Calculated properties

SevenNet-l3i5 (machine-learned potential) gives Pt₇ZrCa₂P₃ [I4̄m2, tetragonal] a mean atomic volume of 18 Å^3/atom.

When UPd2Si2 (I4/mmm) is measured, the volume is 17.67 Å³/atom (diffraction). LDA predicts that UPd2Si2 [I4/mmm] has a mean atomic volume of 16 Å^3/atom.

r²SCAN+rVV10 gives CdZnSn₂Te₄ [P3m1, trigonal] (+1% isotropic strain within the (0001) plane) a mean atomic volume of 35 Å^3/atom.

PET-MAD-S 1.6 (machine-learned potential) predicts that Nb₂TaTi₃GeSi₂ [Amm2, orthorhombic] has a mean atomic volume of 16 Å^3/atom.

PET-OMAD-S (machine-learned potential) predicts that Ta3Si4Ge2 [C2] has a mean atomic volume of 15 Å^3/atom.

Experimentally, unstrained SrAl2O4 (P21) has a volume of 13.71 Å³/atom (diffraction). rigid-ion Morse (force field) predicts that SrAl2O4 [P21] (-1.5% biaxial strain in the (010) plane) has a mean atomic volume of 13 Å^3/atom.

Measurements on unstrained CdPrCsSe3 (Cmcm) find a volume of 32.43 Å³/atom (153 K, diffraction). PBEsol gives CdPrCsSe₃ [Cmcm, orthorhombic] (-3% isotropic strain within the (001) plane) a mean atomic volume of 30 Å^3/atom.

HSE06 predicts that Ba3O [Cmme] has a mean atomic volume of 56 Å^3/atom.

r2SCAN gives Lu2AsTe [P-3m1] a mean atomic volume of 25 Å^3/atom.

PET-MAD-S 1.6 (machine-learned potential) predicts that Sn₃GePb₁₀ [R3m, rhombohedral] has a mean atomic volume of 39 Å^3/atom.

AM05 predicts that CdMgS₂ [Pmc2₁, orthorhombic] has a mean atomic volume of 24 Å^3/atom.

As measured, CO2 (Pa-3) at ambient pressure has a volume of 14.82 Å³/atom (150 K, diffraction). LDA predicts that CO₂ [Cmce, orthorhombic] (P = 0.5 GPa) has a mean atomic volume of 11 Å^3/atom.

r2SCAN predicts that Pb2Sn2MgS5 [R3m] has a mean atomic volume of 24 Å^3/atom.

HSE06 gives Al₇Sb₅As₂ [R3m, rhombohedral] (P = 4.5 GPa) a mean atomic volume of 26 Å^3/atom.

PBEsol gives Al₂HgPo₄ [I4̄, tetragonal] (+1% isotropic strain within the (001) plane) a mean atomic volume of 35 Å^3/atom.

HSE06 predicts that La2Ni2SnSiAs2 [P4mm] (-0.5% biaxial strain in the (001) plane) has a mean atomic volume of 21 Å^3/atom.

r2SCAN gives Al₃InAs₂P₂ [P3m1, trigonal] (uniaxial strain ∥ [112̄0]: -0.5%) a mean atomic volume of 23 Å^3/atom.

SevenNet-0 (machine-learned potential) gives Ga3Al3N5As [Pmm2] (remark: doubtful: it relaxed to a cell whose proportions differ from the given one's by over 8%) a mean atomic volume of 13 Å^3/atom.

Experiment gives C26H10N4 (P-1) at ambient pressure a volume of 12.45 Å³/atom (100 K, diffraction). PET-OMat-S+D3(BJ) (machine-learned potential) predicts that C₂₆H₁₀N₄ [P1̄, triclinic] (P = 2 GPa) has a mean atomic volume of 10 Å^3/atom.

PBEsol predicts that WV₄ [R3̄m, rhombohedral] (P = 4.5 GPa) has a mean atomic volume of 13 Å^3/atom.

PET-OMat-S (machine-learned potential) predicts that Sn₂ZnFeO₆ [R3, rhombohedral] has a mean atomic volume of 12 Å^3/atom.

Experiment gives unstrained MnPd (Pm-3m) a volume of 15.63 Å³/atom (diffraction). HSE06 gives B2 MnPd [Pm-3m] (-1.2% biaxial strain in the (001) plane) (remark: not the ground state) a mean atomic volume of 16 Å^3/atom.

PET-OMat-S+D3(BJ) (machine-learned potential) predicts that SrPtBr6 [R-3m] has a mean atomic volume of 33 Å^3/atom.

In the lab, TaNaO3 (Pm-3m) shows a volume of 12.15 Å³/atom (diffraction). MACE-MPA-0+D3(BJ) (machine-learned potential) predicts that cubic perovskite TaNaO₃ has a mean atomic volume of 12 Å^3/atom.

Experimentally, Mg2SiO4 (Imma) at ambient pressure has a volume of 9.61 Å³/atom (diffraction). r2SCAN gives wadsleyite (Mg₂SiO₄) [Imma, orthorhombic] (P = 10 GPa) a mean atomic volume of 9 Å^3/atom.

CHGNet 0.3.0+D3(BJ) (machine-learned potential) gives B8 BaO (-2.4% isotropic strain within the (112̄0) plane) a mean atomic volume of 21 Å^3/atom.

r²SCAN+rVV10 gives Ni₃Hf₄ [P6/mmm, hexagonal] a mean atomic volume of 16 Å^3/atom.

r2SCAN gives Ca4SrTe5 [R-3m] a mean atomic volume of 34 Å^3/atom.

PET-OMat-S (machine-learned potential) gives NiMnZr₈ [C2/m, monoclinic] (uniaxial strain ∥ [010]: +0.75%) a mean atomic volume of 20 Å^3/atom.

PBEsol gives Ni₄HfS₄ [I4̄2m, tetragonal] (+1% isotropic strain within the (110) plane) a mean atomic volume of 16 Å^3/atom.

PET-OMat-S (machine-learned potential) gives Al₇P₂AsSb₄ [R3m, rhombohedral] a mean atomic volume of 26 Å^3/atom.

As measured, unstrained InP (F-43m) has a volume of 25.41 Å³/atom (diffraction). PET-MAD-S 1.6 (machine-learned potential) gives rock-salt InP (-0.5% isotropic strain within the (001) plane) a mean atomic volume of 21 Å^3/atom.